PET-MAD-S 1.6 (machine-learned potential) predicts that AlGaZnO<sub>4</sub> (space group #160) has a volume of 10 Å³ per atom.
revPBE+D3(BJ) gives Mg2AgCd (space group Fm-3m) (at 2 GPa) a volume of 18 Å³ per atom.
MS2 predicts that HfB2 (space group P6/mmm) (at 16 GPa) has a volume of 9 Å³ per atom. Experiment gives HfB2 (P6/mmm) at ambient pressure a volume of 9.90 Å³/atom (diffraction).
DFT (LDA) predicts that W2S3Te (space group P3m1) (P3m1 order with 20% unlike pairs) has a volume of 19 Å³ per atom.
DFT-PBE gives Sr<sub>2</sub>SBr<sub>2</sub> (space group #72) a volume of 37 Å³ per atom.
DFT-PBE predicts that SnSi<sub>5</sub> (space group #156) has a volume of 23 Å³ per atom.
rev-vdW-DF2 gives Cd<sub>3</sub>HgTe<sub>4</sub> (space group #8) a volume of 36 Å³ per atom.
DFT (LDA) predicts that Ag2CuAl (space group P-6m2) (at 4 GPa) has a volume of 14 Å³ per atom.